germanium disulfide-II | PBEsol | ΔHf -0.34 eV per atom; vs experimental value: GeS2 (P21/c): formation enthalpy = -0.431 eV per atom (at 298 K, by fluorine bomb calorimetry)